[DFT (r2SCAN)] MgZr4N5 [I4/m, No. 87], wavelength: 633, thickness: 10: minimum plasma energy over polarizations = 4.96 eV, plasma frequency anisotropy ωp,mid/ωp,max along the principal axes = 0.68, width of the transparency window above the lowest plasmon = 0.66 eV, reflectance (633 nm) = 78 %, −ε′/ε″ (633 nm) = 1.91, CIE 1976 lightness (L*) = 86
[DFT (r2SCAN)] Sc3Be2Si4 [C2/m, No. 12]: G-modulus = 86 GPa, modulus of elasticity in tension = 203 GPa
[DFT (r2SCAN)] Zr5Bi [C2/m, No. 12]: V/N = 23.4 Å³/atom
[DFT (r2SCAN)] In3Se2S2(100) slab [C2/m, No. 12]: surface energy = 0.16 J/m2
[r2SCAN+rVV10] Cs2Th3Te6 [C2/m, No. 12]: computed band-gap energy = 0.00 eV
[DFT (r2SCAN)] Rh5Pt4(301) slab [I4/mmm, No. 139]: surface energy = 1.94 J/m2
[r2SCAN+U with the gap of HSE06, with independent particles] YCr2AsO8 [Cm, No. 8]: k_film(365 nm) = 0.10, n_film(365 nm) = 2.33
[DFT (r2SCAN)] MnAlSi [I4mm]: bulk modulus B0 = 188 GPa
[DFT (r2SCAN)] Ba3MgRe2O9(11-20) slab [P-3m1, No. 164]: surface energy = 1.16 J/m2
[DFT (r2SCAN)] Sc5Te3 [P6_3/mcm, No. 193]: bulk modulus B0 = 74 GPa
[HSE06 with independent particles, at long wavelengths] GaSiO3 [P1, No. 1], wavelength: 248: zero-frequency refractive index n(0) from HSE06 bands in the IPA = 1.69, zero-frequency IPA birefringence from the HSE06 band structure = 0.083
[Boltzmann equation in the hybrid HSE06] monoclinic GaAlO3: HSE06 BTE fraction of phonon thermal conductivity arising from intermode tunneling at 300 K = 1.00 %, ratio of maximum to minimum directional lattice thermal conductivity at 300 K from the Boltzmann transport equation with HSE06 = 1.86, min. principal κL (300 K, BTE, HSE06) = 18.99 W/(m·K), phonon ⟨Γ/ω⟩ at 300 K (HSE06, BTE) = 1.00 %, average lattice thermal conductivity at 300 K (HSE06) = 25.6 W/(m·K)
[hybrid DFT (HSE06)] Ho2SnI2 [P-3m1, No. 164] (remark: 4f levels left out): computed direct gap Eg^dir = 0.79 eV, computed fundamental gap including spin–orbit effects = 0.06 eV
[DD-r2SCANH with spin-orbit coupling] ZnTe6O13 [R-3]: Eg^dir − Eg (DD-r2SCANH) = 0.04 eV
[hybrid DFT (HSE06)] Y2BeO4 [Pnma, No. 62]: lattice thermal conductivity (LTC) along the highest-LTC direction, HSE06-BTE, 300 K = 5.24 W/(m·K)
[DFT (r2SCAN)] Sc2ZrOs2Cd [P4/mmm, No. 123]: V/N = 18.6 Å³/atom
[DFT (r2SCAN)] Be2PbGeAs4 [I-4, No. 82]: V/N = 21.5 Å³/atom
[G0W0@r2SCAN] Mg2CdTe3 [Cc, No. 9]: computed G0W0 band gap to which the spectrum is shifted = 3.26 eV, computed electronic energy gap Eg in the G0W0 approximation = 3.26 eV
[DFT (r2SCAN)] Zn2GaO2N [Cmc2_1, No. 36]: V/N = 11.7 Å³/atom
[r2SCAN, from the optical spectrum] SrNi2Al9 [P6/mmm, No. 191]: Drude plasma frequency = 4.23 eV
[r2SCAN+rVV10] Y6Ir5 [Immm]: formation enthalpy = -0.82 eV per atom
[r2SCAN+rVV10] L11 PtCu: V/N = 13.4 Å³/atom
[Meep, on r2SCAN] Ti4CrTe2 [I4/mcm, No. 140], gap: HSE06, wavelength: 365, period: 100, width: 30, height: 150: 365 nm extinction ratio as a wire-grid polarizer = 32.7 dB, wire-grid polarizer transmittance at 365 nm = 65 %
[DFT (r2SCAN)] Li3MgAu2 [P-3m1]: G-modulus = 17 GPa, modulus of elasticity in tension = 46 GPa
[evGW0 from r2SCAN] ternary skutterudite Ge3Ir2S3 [R-3]: minimum vertical QP gap in eigenvalue-only self-consistent GW with fixed W (evGW0) = 1.91 eV
[r2SCAN, with independent particles] SrCa3Ni [P-1, No. 2]: k_film(365 nm) = 1.76, n_film(365 nm) = 0.81
[DFT (r2SCAN)] Sc3RhC4 [C2/m, No. 12]: V/N = 11.6 Å³/atom [lab value: volume 11.55 Å³/atom (diffraction)]
[DFT (r2SCAN)] ZrTa2C2 [R-3m, No. 166]: calculated density = 11.73 g cm⁻³, E_hull (compound itself excluded from the hull) = -9 meV/atom, cohesive energy per atom = 8.20 eV per atom, DOS at the Fermi level = 0.19 per eV per atom
[Boltzmann equation in r2SCAN+U] Mg2MnF6 [P-31m, No. 162] (remark: without scattering by spins): κL,max/κL,min (r2SCAN+U, 300 K) = 1.28, lowest directional κL at 300 K (r²SCAN+U) = 6.84 W/(m·K), r2SCAN+U BTE lattice thermal conductivity κ_lat at 300 K, averaged over x, y and z = 8.13 W/(m·K)
[Boltzmann equation in the hybrid HSE06] AgMg2InSe4 [Pmn2_1, No. 31], temperature: 300: direction-averaged lattice thermal conductivity κ_lat at 300 K from the HSE06 phonon BTE = 2.40 W/(m·K), HSE06 lattice thermal conductivity along the least conductive direction at 300 K = 2.09 W/(m·K), lattice thermal conductivity anisotropy κ_max/κ_min at 300 K (HSE06) = 1.29, HSE06 average phonon linewidth-to-frequency ratio at 300 K = 1.9 %, HSE06 BTE fraction of phonon thermal conductivity arising from intermode tunneling at 300 K = 4.00 %
[hybrid DFT (HSE06)] Bi12RuO20 [I23, No. 197]: magnetization M = 0.00 Bohr magnetons per atom
[Meep, on r2SCAN with the gap of HSE06] Zn2MnTa2O8 [C2/c, No. 15]: 248 nm extinction ratio as a wire-grid polarizer = 7.4 dB, wire-grid polarizer transmittance at 248 nm = 74 %